{"formula": "triclinic Ag16BiGa15Te8S24", "sg": "P1, #1", "xc": "r²SCANh", "magnetic moment [μ_B/atom]": 0.00}
{"formula": "Hf3O3N2", "sg": "Cmcm", "xc": "HSE", "computed lowest direct bandgap [eV]": 4.74, "computed electronic band gap Eg with SOC included [eV]": 4.58, "density [g cm⁻³]": 9.08, "formation energy ΔEcp relative to the most competing phases [meV atom⁻¹]": 24}
{"formula": "triclinic Sr8RhZr7O24", "sg": "P-1, #2", "xc": "r²SCAN0", "remark": "the magnetic order is undecided", "magnetic moment [μ_B/atom]": 0.03}
{"formula": "monoclinic Sr3Al2As4", "sg": "C2/c, #15", "xc": "r²SCAN", "density [g cm⁻³]": 4.21, "formation energy ΔEcp relative to the most competing phases [meV atom⁻¹]": -39, "atomisation energy per atom [eV atom⁻¹]": 3.84, "experiment": "density 4.259 g/cm³ (monoclinic, 200 K, from X-ray cell)"}
{"formula": "Zr6C2N", "sg": "P-3m1", "xc": "r²SCAN", "γ (most stable face and termination) [J m-2]": 1.92, "WF of the most easily formed facet in its most stable termination [eV]": 4.45}
{"formula": "GdScS3", "sg": "Pnma", "xc": "r²SCANh", "band gap calculated with the r2SCANh hybrid functional [eV]": 2.79, "Eg,dir − Eg (r2SCANh) [eV]": 0.05, "experiment": "band gap 2.1 eV (optical band gap)"}
{"formula": "triclinic Be7NiAl8Si8N24", "sg": "P1, #1", "xc": "r²SCAN", "E_f [eV atom⁻¹]": -1.36}
{"formula": "monoclinic HfZrO4", "sg": "P2_1/c, #14", "case": "Ti_Hf center", "xc": "r²SCAN, against HSE06's band edges", "donor ionization energy [eV]": 4.77, "acceptor ionization energy [eV]": 3.82, "ionization energy of the deepest defect level, measured from the nearer band edge [eV]": 1.55}
{"formula": "tetragonal YNiRuSi2", "sg": "I-4m2, #119", "xc": "r²SCAN", "density [g cm⁻³]": 6.50, "formation energy ΔEcp relative to the most competing phases [meV atom⁻¹]": 15, "atomisation energy per atom [eV atom⁻¹]": 5.79, "density of states at the Fermi level [per eV per atom]": 0.47}
{"formula": "orthorhombic AgPTe", "sg": "Pnma, #62", "xc": "r²SCAN", "E_f [eV atom⁻¹]": 0.05}
{"formula": "trigonal BaIr2O6", "sg": "P-31m, #162", "xc": "HSE", "computed Eg [eV]": 1.38}
{"formula": "MgCdGe2P4", "sg": "I-4", "case": "Ga on Ge's site", "xc": "derived from HSE06, and from the study of a defect (r²SCAN, against HSE06's band edges)", "depth of the dopant acceptor level from the nearest band edge [eV]": 0.14}